ordered Mg0.5Zn0.5Se(11-20) surface in #156, thickness t = 10.2 Å by PBE -> calculated Eg 2.34 eV
α-GeS, isolated sheet, thickness of 3 layers by HSE06@PBE -> calculated Eg 1.95 eV [observed: GeS (Pnma): band gap 1.6 eV (nanostructure, 60 layers, absorption edge)]
AlN in Fm-3m by r²SCANh -> calculated Eg 5.97 eV [observed: AlN (wurtzite, P63mc): band gap 6.1 eV (0 K)]
AlCl3 in #12 by LDA (VWN) -> calculated Eg 4.93 eV
InAl2BP4 in P3m1, (11-20) surface, 7.5 Å film by PBE0@PBE -> calculated Eg 2.72 eV
ordered Mg0.5Zn0.5O(11-20) surface in #166, thickness t = 7.5 Å by PBE -> calculated Eg 0.91 eV [observed: Mg0.5Zn0.5O (alloy, P63mc): band gap 4.5 eV (film)]
NiP(010) surface in #61, thickness t = 10.3 Å by PBE -> calculated Eg 0.00 eV
Al6GaBAs8 in #156 by HSE06 -> calculated Eg 0.80 eV